DFT results

r2SCAN+rVV10 run on orthorhombic InBiSrBaS5 [Cmc2_1, no. 36] finished: bulk modulus B = 48 GPa
DFT (r2SCAN) run on NiGaSn [F-43m] finished: bulk modulus B = 109 GPa
DFT (r2SCAN) run on monoclinic CuMn2 [C2/m, no. 12] finished: bulk modulus B = 84 GPa
DFT (r2SCAN) run on rhombohedral Ba2P [R-3m, no. 166] finished: bulk modulus B = 14 GPa
DFT (r2SCAN) run on monoclinic In2LuTl3Se6 [C2/m, no. 12] finished: bulk modulus B = 45 GPa
DFT (r2SCAN) run on chalcopyrite zinc germanium diphosphide finished: bulk modulus B = 84 GPa [experiment: bulk modulus 79 GPa (energy-dispersive x-ray diffraction in a diamond anvil cell)]
DFT (r2SCAN) run on tetragonal ordered FeGe0.5Si0.5 [P4/mmm, no. 123] finished: bulk modulus B = 236 GPa
DFT (r2SCAN) run on monoclinic trivanadium tetrasulfide [C2/m, no. 12] finished: bulk modulus B = 84 GPa
DFT (r2SCAN) run on monoclinic hafnium(IV) silicate [P2_1/c, no. 14] finished: bulk modulus B = 197 GPa
DFT (r2SCAN) run on orthorhombic ScYSrO4 [Pnma, no. 62] finished: bulk modulus B = 140 GPa
r2SCAN+D4 run on tetragonal AgTe [P-42_1m, no. 113] finished: bulk modulus B = 40 GPa
DFT (r2SCAN) run on monoclinic LaSiO3 [P2_1/c, no. 14] finished: bulk modulus B = 119 GPa
DFT (r2SCAN) run on orthorhombic Ni3Ge2Si [Pmmn, no. 59] finished: bulk modulus B = 160 GPa
DFT (r2SCAN) run on tetragonal Hg2Hf7H [I4/mmm, no. 139] finished: bulk modulus B = 107 GPa
DFT (r2SCAN) run on orthorhombic GdCsF4 [Cmcm, no. 63] finished: bulk modulus B = 27 GPa
DFT (r2SCAN) run on orthorhombic molybdic anhydride [P2_12_12_1, no. 19] finished: bulk modulus B = 31 GPa
DFT (r2SCAN) run on AcW4Mo2N9 [Amm2] finished: bulk modulus B = 226 GPa
DFT (r2SCAN) run on hexagonal AlSc2Cu3O6 [P6_322, no. 182] finished: bulk modulus B = 161 GPa
r2SCAN+U run on monoclinic IrTi11O24 [P2, no. 3] finished: bulk modulus B = 235 GPa
DFT (r2SCAN) run on Ni2B [Fm-3m] finished: bulk modulus B = 249 GPa [experiment: Ni2B (I4/mcm): bulk modulus 236.8 GPa (powder, high-pressure X-ray diffraction)]
DFT (r2SCAN) run on cubic CoLaGe [P2_13, no. 198] finished: bulk modulus B = 93 GPa
DFT (r2SCAN) run on tetragonal AlRbSi [P4/nmm, no. 129] finished: bulk modulus B = 19 GPa
DFT (r2SCAN) run on tetragonal Ti2CN [P4/nmm, no. 129] finished: bulk modulus B = 281 GPa
DFT (r2SCAN) run on trigonal Zr6Y2N9 [P-31m, no. 162] finished: bulk modulus B = 207 GPa
r2SCAN+U run on CsBiMoO6 [Pnma] finished: bulk modulus B = 85 GPa
r2SCAN+rVV10 run on cubic ordered In0.25Ga0.75Sb [P-43m, no. 215] finished: bulk modulus B = 53 GPa
DFT (r2SCAN) run on rhombohedral BePd2Li2 [R-3m, no. 166] finished: bulk modulus B = 88 GPa
r2SCAN+rVV10 run on trigonal AgLaCa2AsBr5 [P-3m1, no. 164] finished: bulk modulus B = 21 GPa
DFT (r2SCAN) run on tetragonal Zn12Sr [I4/mmm, no. 139] finished: bulk modulus B = 75 GPa
DFT (r2SCAN) run on orthorhombic Co8Nb5Ti3Li3Si8 [Amm2, no. 38] finished: bulk modulus B = 187 GPa
DFT (r2SCAN) run on triclinic Sc17KSe25 [P1, no. 1] finished: bulk modulus B = 55 GPa
r2SCAN+rVV10 run on hexagonal Bi3Ca5 [P6_3/mcm, no. 193] finished: bulk modulus B = 37 GPa